DFT results

Crystal	Symmetry	Case	observed	Functional	Remark	Result
KClF6	No. 148	-	-	SevenNet-l3i5 (machine-learned potential)	doubtful	elastic constant C44 10.65 GPa; Poisson's ratio (Hill average) 0.301; longitudinal speed of sound in a polycrystal 3.648 km/s; transverse speed of sound in a polycrystal 1.946 km/s; elastic Debye temperature 262.9 K
ordered TaGe0.5Si1.5	No. 129	-	-	PET-OMAD-S (machine-learned potential)	-	volume 14.8 Å³/atom
Sc2Sr3O6	No. 139	-	-	rigid-ion Morse (force field)	-	shear modulus (Hill average) 45.43 GPa; Young's modulus (Hill average) 119.2 GPa; elastic constant C11 188.5 GPa; elastic constant C12 127.3 GPa; elastic constant C13 46.43 GPa; elastic constant C33 159.6 GPa
monoclinic hafnium dioxide	No. 14	pressure: 4 GPa	HfO2 (P21/c): bulk modulus 195 GPa (X-ray diffraction under pressure)	GGA-PBEsol	-	bulk modulus 196 GPa
BaGeP2S8	C2/m	-	-	GGA-PBEsol	-	density 3.208 g/cm³; mean distance to the nearest neighbour 2.170 Å; lattice constant a 9.627 Å; lattice constant b 6.433 Å; lattice constant c 8.985 Å; β of the conventional cell 100.6 °
Cd5Mg	No. 189	-	-	GGA-PBEsol	-	resistivity times mean free path, ρλ (along c) 10.32 10⁻¹⁶ Ω m²
Fe2RhRuSr2Si4	No. 21	-	-	r²SCAN	-	lowest optical phonon at the zone centre (negative if imaginary) 122.7 cm⁻¹
Al3RhIr2	No. 65	biaxially strained by -1% in the (001) plane	-	PBEsol+SOC	-	calculated band gap 0.00 eV
In3AlN2PAs	No. 1	-	-	M08-SO	-	calculated band gap 2.81 eV
Al4Ir5Nb	No. 123	-	-	PET-OMAD-S (machine-learned potential)	-	formation energy -0.85 eV/atom
ordered Sn0.375Si0.125Ge0.5	No. 8	-1.5% [001] uniaxial strain	-	HSE	-	volume 26.8 Å³/atom
Au4Ca4BiSb3	P-43m	-	-	vdW-DF-cx	-	calculated band gap 0.00 eV